DFT (PBE) run on B2 RuTa (remark: without LO-TO splitting) finished: maximum zone-center phonon frequency (no LO-TO splitting) = 135 cm^-1
MACE-MPA-0 (machine-learned potential) run on HfTa2Nb2N5 [I4mm] (remark: without LO-TO splitting) finished: maximum zone-center phonon frequency (no LO-TO splitting) = 576 cm^-1
PET-MAD-S 1.6+D3(BJ) (machine-learned potential) run on WMoSe4 [P-6m2], +3% biaxial strain in the (0001) plane (remark: without LO-TO splitting) finished: maximum zone-center phonon frequency (no LO-TO splitting) = 342 cm^-1
DFT (PBEsol) run on wurtzite AlP, fixed GaP cell (remark: without LO-TO splitting) finished: maximum zone-center phonon frequency (no LO-TO splitting) = 443 cm^-1
PW91 run on Li3Ag [Fm-3m] (remark: without LO-TO splitting) finished: maximum zone-center phonon frequency (no LO-TO splitting) = 349 cm^-1
PET-OMat-S (machine-learned potential) run on In2NaSr [Fm-3m], -1.6% axial strain in the [110] direction (remark: without LO-TO splitting) finished: maximum zone-center phonon frequency (no LO-TO splitting) = 147 cm^-1
DFT (PBEsol) run on tetragonal BaO3Ti (remark: without LO-TO splitting) finished: maximum zone-center phonon frequency (no LO-TO splitting) = 523 cm^-1 [expt.: highest zone-centre phonon = 519 cm⁻¹ (polycrystal, Raman)]
SevenNet-l3i5 (machine-learned potential) run on RuPtNi2Si4 [Pm] (remark: without LO-TO splitting) finished: maximum zone-center phonon frequency (no LO-TO splitting) = 421 cm^-1
DFT (PBE) run on Ge3Sn [P-3m1], +1.6% biaxial strain in the (0001) plane, other dimensions held (remark: without LO-TO splitting) finished: maximum zone-center phonon frequency (no LO-TO splitting) = 256 cm^-1
DFT (PBEsol) run on LaC6 [P63/mmc] (remark: without LO-TO splitting) finished: maximum zone-center phonon frequency (no LO-TO splitting) = 1537 cm^-1
PET-OMat-S (machine-learned potential) run on C2TlV [R3m] (remark: without LO-TO splitting) finished: maximum zone-center phonon frequency (no LO-TO splitting) = 821 cm^-1
EAM (force field) run on Fe4Ni3Pt [C2/m] (remark: without LO-TO splitting) finished: maximum zone-center phonon frequency (no LO-TO splitting) = 290 cm^-1
PET-OMAD-S (machine-learned potential) run on MoO6W [P4/mmm] (remark: without LO-TO splitting) finished: maximum zone-center phonon frequency (no LO-TO splitting) = 974 cm^-1
optB88-vdW run on NbW [Cmmm], +1.5% axial strain in the [010] direction (remark: without LO-TO splitting) finished: maximum zone-center phonon frequency (no LO-TO splitting) = 226 cm^-1
PET-OMAD-S (machine-learned potential) run on AlAs2Ga2Sb [I-4m2] (remark: without LO-TO splitting) finished: maximum zone-center phonon frequency (no LO-TO splitting) = 350 cm^-1
DFT (PBEsol) run on WMoN2 [P-3m1] (remark: without LO-TO splitting) finished: maximum zone-center phonon frequency (no LO-TO splitting) = 633 cm^-1
CHGNet 0.3.0 (machine-learned potential) run on ZrO2 [P42/nmc], -2.4% biaxial strain in the (001) plane (remark: without LO-TO splitting) finished: maximum zone-center phonon frequency (no LO-TO splitting) = 610 cm^-1 [expt.: unstrained ZrO2 (tetragonal, P42/nmc): highest zone-centre phonon = 648 cm⁻¹ (powder, Raman spectroscopy)]
DFT (PBEsol) run on GaMnPt2 [Fm-3m], fixed Co2MnGa cell (remark: without LO-TO splitting) finished: maximum zone-center phonon frequency (no LO-TO splitting) = 338 cm^-1
DFT (PBEsol) run on C2HfSi [P3m1] (remark: without LO-TO splitting) finished: maximum zone-center phonon frequency (no LO-TO splitting) = 855 cm^-1
DFT (PBE) run on TiW [Cmmm] (remark: without LO-TO splitting) finished: maximum zone-center phonon frequency (no LO-TO splitting) = 231 cm^-1
DFT (PBE) run on 2H-AlAuO2 (remark: without LO-TO splitting) finished: maximum zone-center phonon frequency (no LO-TO splitting) = 749 cm^-1
MACE-MPA-0 (machine-learned potential) run on GaN4Sc2Y [R-3m] (remark: without LO-TO splitting) finished: maximum zone-center phonon frequency (no LO-TO splitting) = 590 cm^-1
GFN1-xTB (tight binding) run on Al4As5Ga [I-4] (remark: without LO-TO splitting) finished: maximum zone-center phonon frequency (no LO-TO splitting) = 341 cm^-1
DFT (PBEsol) run on NaCl-type SbSn, -0.5% axial strain in the [001] direction (remark: without LO-TO splitting) finished: maximum zone-center phonon frequency (no LO-TO splitting) = 96 cm^-1
PET-MAD-S 1.6 (machine-learned potential) run on MoSTe, nanosheet (remark: without LO-TO splitting) finished: maximum zone-center phonon frequency (no LO-TO splitting) = 390 cm^-1
DFT-LDA run on Al2SeS [P-3m1] (remark: without LO-TO splitting) finished: maximum zone-center phonon frequency (no LO-TO splitting) = 481 cm^-1
r2SCAN meta-GGA run on GeSi3 [P-4m2], -4.5% (001) biaxial strain (remark: without LO-TO splitting) finished: maximum zone-center phonon frequency (no LO-TO splitting) = 518 cm^-1 [expt.: Si0.75Ge0.25 (diamond-type random alloy, Fd-3m): highest zone-centre phonon = 502 cm⁻¹ (film, 300 K, Raman scattering)]
PBE+D3(BJ) run on MoS2Se2W [P-6m2], -4.5% (0001) biaxial strain, out-of-plane dimension fixed (remark: without LO-TO splitting) finished: maximum zone-center phonon frequency (no LO-TO splitting) = 446 cm^-1
MACE-MPA-0 (machine-learned potential) run on GePd2Si [P4/mmm] (remark: doubtful: it relaxed to a cell whose proportions differ from the given one's by over 8%; without LO-TO splitting) finished: maximum zone-center phonon frequency (no LO-TO splitting) = 277 cm^-1
DFT (PBE) run on HgMgSe2 [R3m], -0.8% (0001) biaxial strain (remark: without LO-TO splitting) finished: maximum zone-center phonon frequency (no LO-TO splitting) = 260 cm^-1
r2SCAN+D3(BJ)-ATM run on Al3As4Ga [Amm2], -1.5% axial strain in the [100] direction (remark: without LO-TO splitting) finished: maximum zone-center phonon frequency (no LO-TO splitting) = 396 cm^-1
PET-OMat-S (machine-learned potential) run on AlAs3Ga2 [Imm2], +1.6% (001) biaxial strain (remark: without LO-TO splitting) finished: maximum zone-center phonon frequency (no LO-TO splitting) = 336 cm^-1